{"compound": "Mg1 Pd1 Pt1 Zr1", "space_group": "F-43m", "system": "neutral Pd-on-Pt antisite defect, supercell size: 32 atoms", "method": "r2SCAN+rVV10", "electronic density of states near the Fermi level (within about 0.4 eV) [states/eV per atom]": 0.565}
{"compound": "Ge7 S3 Se1 Te3", "space_group": "P1", "system": "substitutional Sn on the Ge site (site 3 of 7), 1-in-14 replacement", "method": "HSE06", "remark": "doubtful: it includes the strain energy of another functional's geometry", "substitutional energy [eV]": -0.21}
{"compound": "Cu1 Fe1 Pt6", "space_group": "Fm-3m", "method": "r2SCAN+rVV10", "remark": "not the ground state", "electronic density of states near the Fermi level (within about 0.4 eV) [states/eV per atom]": 0.781, "spin polarization P close to the Fermi level [%]": -7.76, "highest spin moment of any atom [μB]": 3.530}
{"compound": "α-Cu3V2O8", "method": "r2SCAN+rVV10", "calculated maximum gap around the Fermi energy [eV]": 0.739, "calculated E_gap (HOMO-LUMO) [eV]": 0.739, "experiment": "band gap = 2.18 eV (powder, diffuse reflectance)"}
{"compound": "As1 Bi1 Ga4 P2", "space_group": "P-42m", "method": "SG4", "formation enthalpy [eV per atom]": -0.14}
{"compound": "AlIn2Ga3PAs5", "space_group": "R3", "method": "r2SCANh", "onset energy of strong light absorption (abs. coeff. 10/μm) [eV]": 2.623, "optical reflectance for 589 nm light [%]": 31.14, "n at 589 nm": 3.518, "k at 589 nm": 0.154, "n at 193 nm": 1.733, "k at 193 nm": 2.951}
{"compound": "wadsleyite-type Zn2SiO4", "system": "substitutional Mg on the Zn site (site 3 of 3), 1-in-8 replacement", "method": "HSE06", "a-axis lattice constant [Å]": 5.744, "cell length b [Å]": 11.49, "c-axis length [Å]": 8.392, "⟨d_NN⟩ (dopant site, 6-fold coordination) [Å]": 2.096, "atomic volume change ΔΩ/Ω_0 [%]": -0.417}
{"compound": "Ge1 Ni1 Ru1 Si1", "space_group": "P21", "method": "SevenNet-0 (machine-learned potential)", "lowest optical-branch frequency at the BZ center (negative for an imaginary mode) [cm^-1]": 81.55}